At the DD-r2SCANH with spin-orbit coupling level, SnKBr5 [R32] shows a theoretical band gap of 4.04 eV.
At the r2SCAN level, Sr2ZrGeO6 [I4/m] shows a density of 5.82 g/cm³ and a cohesive energy of 6.07 eV/atom.
At the r2SCANh level, TaCsN2 [I-42d] shows a theoretical least direct gap of 3.27 eV and a density of 6.70 g/cm³. When TaCsN2 (Fd-3m) is measured, the band gap is 2.2 eV (powder, diffuse reflectance).
According to r2SCAN+rVV10, PdK2P2 [Cmcm] has a volume of 25.7 Å³/atom. Experimentally, PdK2P2 (Cmcm) has a volume of 26.05 Å³/atom (diffraction).
According to r2SCAN+U, Co7Na5F24 [P-1] has a lead of parallel spins over the best other order of -12 meV per magnetic atom.
At the r2SCANh level, GaAgGeSe4 [I-4] shows a formation energy of -0.48 eV/atom.
According to optB86b-vdW, CdNH2I [Pmm2] has a density of 4.60 g/cm³ and an energy above competing phases of 24 meV/atom.
At the PBE level, Zn4Th [I4/mmm] shows a volume of 18.9 Å³/atom. Measurements on it find a volume of 18.87 Å³/atom (diffraction).
At the r2SCAN+rVV10 level, BiAgTe2 [P2_12_12_1] shows a formation energy of -0.15 eV/atom.
According to r2SCAN, ilmenite-type MnZnO3 has a magnetic moment of 0.60 μB/atom.
According to r2SCAN, B2 ScAg [Pm-3m] has a shear modulus of 34 GPa and a Young's modulus of 90 GPa.
According to r2SCAN, BiAsO4 [P21/m] has a volume of 14.9 Å³/atom. In experiments on BiAsO4 (P21/c), the volume is 13.35 Å³/atom (diffraction).
According to r2SCAN, LuAlO3 [Cmcm] has a formation energy of -3.51 eV/atom.
According to r2SCAN+rVV10, Ni2Te3 [R-3m] has a volume of 21.4 Å³/atom.
According to PBE, AlCsSeI2 [Pnma] has a theoretical band gap of 2.96 eV.
According to PBE, Ga2Ni3Hf [P-3m1] has a density of 10.03 g/cm³, an energy above competing phases of 55 meV/atom, a cohesive energy of 4.77 eV/atom and a states at Fermi level of 0.37 per eV per atom.
At the r2SCAN+rVV10 level, Cr2MnS4 [C2/m] shows a largest atomic moment of 4.20 μB, a magnetisation of 0.00 T and a lead of parallel spins over the best other order of -63 meV per magnetic atom. As measured, Cr2MnS4 (Fd-3m) has an ordered moment of 4.7 μB (for Mn, at 4.2 K, by neutron diffraction). As measured, Cr2MnS4 (spinel, Fd-3m) has a saturation moment per atom of 0.171 μB (canted Yafet-Kittel spin structure).
According to r2SCAN+rVV10, VLi2Cl4 [Imma] has a density of 2.51 g/cm³, an energy above competing phases of 9 meV/atom and a cohesive energy of 3.88 eV/atom.
According to r2SCAN, CoMnY2C2 [P4_2/mnm] has a magnetic moment of 0.00 μB/atom.
At the r2SCAN level, IrLi3O4 [P-1] (remark: the magnetic order is undecided) shows a magnetic moment of 0.00 μB/atom.
At the PBE level, D019 MoCo3 [P63/mmc] shows a shear modulus of 137 GPa and a Young's modulus of 351 GPa.
According to HSE06, PaYBr8 [Cm] has a theoretical band gap of 2.54 eV.
At the r2SCAN level, cubic antiperovskite Cu3PdN shows a volume of 11.3 Å³/atom.
At the r2SCAN level, Mo4In14Dy3S32 [R3m] (remark: 4f moments left out; the magnetic order is undecided) shows a largest atomic moment of 0.20 μB and a magnetisation of 0.01 T.